1. V6MnCo [Cmmm, No. 65]: DFT-HSE06 DOS near EF (about ±0.4 eV) 0.643 states/eV per atom
2. Cs2AgBiBr6 [Fm-3m], at 1.5 GPa: DFT-PBEsol (remark: without LO-TO splitting) maximum zone-center phonon frequency (no LO-TO splitting) 191 1/cm; vs observed: Cs2AgBiBr6 (Fm-3m): highest zone-centre phonon 177 cm⁻¹ (by Raman spectroscopy, on a single crystal)
3. lanthanum zirconate [Fd-3m, No. 227], +2.4% biaxial strain in (111), no Poisson relaxation: DFT-HSE06 electron effective mass 0.80 m_0
4. Co4Ni3Pd [P2/m, No. 10]: MACE-MPA-0 (machine-learned potential) (remark: without LO-TO splitting) maximum zone-center phonon frequency (no LO-TO splitting) 272 1/cm
5. HfNbMo2N4 [P-3m1]: MACE-MPA-0 (machine-learned potential) mean atomic volume 11 Å3/atom
6. Mo2Cu3Ni3 [P-6m2, No. 187], applied [0001]–[11-20] shear of +1.2%: EAM (force field) (remark: doubtful: the cells may differ in a second way, such as a distortion that only some of them made, so their differences needn't come from the stated change) strain energy per atom -5.377 meV/atom, τ_shear -0.249 GPa
7. SrCaGeO4 [Cmcm]: DFT-HSE06 (remark: doubtful) hole effective mass mh* harmonically averaged over directions 1.305 m_0
8. Ta3W2Mo3 [Pmmm, No. 47], under biaxial strain of -1% in the (001) plane: DFT-PBEsol reflectance R at λ = 589 nm 53.04 %, refractive index at 589 nm 2.976, Im(ñ) at 589 nm 3.089, refractive index at 193 nm 1.077, Im(ñ) at 193 nm 3.096
9. FeNi2Ga [Fm-3m], spins tetrahedral: DFT-PBEsol mean nearest-neighbour (NN) spacing 2.455 Å
10. ScFeGe [I4/mmm], no spin: DFT (LDA) (remark: doubtful: it includes the strain energy of another functional's geometry) energy relative to the ferromagnetically initialized state -1.60 meV per Fe atom
11. C6H6BrN [P21/m]: DFT (LDA) (remark: doubtful) hole effective mass mh* harmonically averaged over directions 5.117 m_0
12. sodium hexafluorotantalate [P42/mcm, No. 132]: DFT-HSE06 theoretical bandgap 8.5 eV
13. rocksalt indium phosphide [Fm-3m, No. 225]: DFT-PBEsol mean atomic volume 20 Å3/atom; vs observed: InP (F-43m): volume 25.41 Å³/atom (diffraction)
14. Pt7Ir [Fm-3m, No. 225]: HSEsol DOS near EF (about ±0.4 eV) 1.083 states/eV per atom
15. PdPtMnTe6 [P312]: PBEsol+DMFT largest long-lived d-shell local moment in the paramagnetic state 2.927 Bohr magnetons, maximum short-time (τ = 0) d-shell moment 3.189 Bohr magnetons
16. Hf2TaZrS8 [P3m1, No. 156]: vdW-DF2 DOS near EF (about ±0.4 eV) 0.282 states/eV per atom
17. scandium phosphide [P63/mmc, No. 194]: DFT-PBEsol theoretical density 3.364 g/cm³, mean nearest-neighbour (NN) spacing 2.659 Å, unit-cell edge length a 3.679 Å, cell parameter along the c axis 6.396 Å, average nearest-neighbor distance at the 8-coordinate Sc site 2.794 Å; vs observed: ScP (Fm-3m): density 3.28 g/cm³ (X-ray)
18. Pd8Li [I4/mmm, No. 139]: DFT-r2SCAN theoretical density 10.85 g/cm³, mean nearest-neighbour (NN) spacing 2.708 Å, unit-cell edge length a 8.238 Å, cell parameter along the c axis 3.873 Å, average nearest-neighbor distance at the 12-coordinate Li site 2.718 Å
19. Ir2PtNi [I-4m2, No. 119]: RPA@r2SCAN heat of formation 0.0 eV per atom
20. CdZn4SSe4 [I-4m2, No. 119]: Stillinger-Weber (force field) frequency of the lowest Γ-point optical mode (negative values denote imaginary frequencies) 56.55 1/cm
21. Cs4IrS4 [C2/m]: HISS (remark: not the ground state) mean atomic volume 36 Å3/atom
22. AgSb2Br12 [P-1, No. 2], under biaxial strain of +2.4% in the (001) plane: r2SCAN+D3(BJ) DOS near EF (about ±0.4 eV) 0.381 states/eV per atom, strain energy per atom 2.523 meV/atom, average in-plane stress (tensile positive) 0.541 GPa
23. C4H6N6O3 [C2/c], at 4 GPa: DD-RSH-CAM theoretical smallest direct gap 5.086 eV
24. RhSn2 [Cmce, No. 64], uniaxially strained by +2% along [100], zero transverse strain: OFR2 (remark: doubtful: the average over energy may be far from the value at the Fermi level itself, and can even change the other way) DOS near EF (about ±0.4 eV) 0.385 states/eV per atom
25. L21 MnCo2Sn, +3% strain applied along the [110] axis: PET-OMat-S (machine-learned potential) strain energy per atom 7.876 meV/atom, uniaxial stress (tension positive) 6.231 GPa
26. LiNiC2O6 [R-3, No. 148]: DFT-HSE06 (remark: doubtful: the run may have ended in a false, metastable or unconverged electronic or spin state) DOS near EF (about ±0.2 eV) 0.112 states/eV per atom, near-EF spin polarization 100 %
27. Mg2Hg2BeZn3S8 [Pm, No. 6]: DFT-HSE06 theoretical bandgap 2.1 eV
28. V2CrMn [P4/mmm, No. 123]: PET-OMat-S (machine-learned potential) mean atomic volume 12 Å3/atom
29. AlGa3TeSeS2 [P1], P1 order with 0% unlike pairs: MACE-MPA-0+D3(BJ) (machine-learned potential) heat of formation -0.6 eV per atom
30. Ti3MoN4 [R-3m, No. 166]: MACE-MPA-0 (machine-learned potential) modulus of rigidity (Hill average) 125.4 GPa, VRH Young's modulus 323.5 GPa, stiffness matrix element C11 430.5 GPa, stiffness matrix element C12 163.7 GPa, stiffness matrix element C13 196.8 GPa, stiffness matrix element C33 336.6 GPa
31. IrCo5Ni [Cmmm, No. 65], under biaxial strain of +3% in the (100) plane: DFT-PBEsol DOS near EF (about ±0.4 eV) 1.275 states/eV per atom, near-EF spin polarization -38.72 %, largest local magnetic moment (spin contribution) 1.728 Bohr magnetons, strain energy per atom 16.66 meV/atom, average in-plane stress (tensile positive) 7.583 GPa
32. NaZrPO5 [C2/c], +3.6% biaxial strain in the (001) plane, other dimensions held: DFT-HSE06 strong-absorption onset (α = 10 μm⁻¹) 6.250 eV, reflectance R at λ = 589 nm 6.975 %, refractive index at 589 nm 1.718, Im(ñ) at 589 nm 0.000, refractive index at 193 nm 2.451, Im(ñ) at 193 nm 0.395